DFT results

compound & space group & functional & result & measured \\
\hline
EuLiPSe4 & Ama2, orthorhombic & optB88-vdW & lattice parameter along the a axis 9.772 Å; lattice constant b 9.875 Å; lattice constant c 7.361 Å & a = 10.559, b = 10.415, c = 6.492 Å (crystal structure refinement, on the paper's own axes) \\
half-Heusler SnNiTi & - & vdW-DF-cx & lattice parameter along the a axis 5.880 Å & a = 5.937 Å (diffraction) \\
CaAl4O7 & C2/c & SCAN & lattice parameter along the a axis 12.822 Å; lattice constant b 8.859 Å; lattice constant c 5.439 Å; unit-cell angle β 106.46 deg & a = 12.894, b = 8.89, c = 5.449 Å (powder, X-ray diffraction, on the paper's own axes) \\
Ni3Si & Pm-3m & AM05 & lattice parameter along the a axis 3.457 Å & a = 3.506 Å \\
Mg2Ca & P63/mmc, hexagonal & optB88-vdW & lattice parameter along the a axis 6.205 Å; lattice constant c 9.977 Å & a = 6.22, c = 10.1 Å (MgZn2 type (C14)) \\
Al11NaO17 & P63/mmc, hexagonal & rev-vdW-DF2 & lattice parameter along the a axis 5.632 Å; lattice constant c 22.710 Å & a = 5.58, c = 22.45 Å (β-alumina) \\
In2Li2SiS6 & Cc, monoclinic & HSE06 & lattice parameter along the a axis 12.184 Å; lattice constant b 7.102 Å; lattice constant c 12.161 Å; unit-cell angle β 109.99 deg & a = 12.074, b = 7.022, c = 12.08 Å (single crystal, 296 K, single-crystal diffraction, on the paper's own axes) \\
zircon-type LuVO4 & I41/amd & PBEsol & lattice parameter along the a axis 7.018 Å; lattice constant c 6.180 Å & a = 7.023, c = 6.231 Å (powder XRD at ambient conditions) \\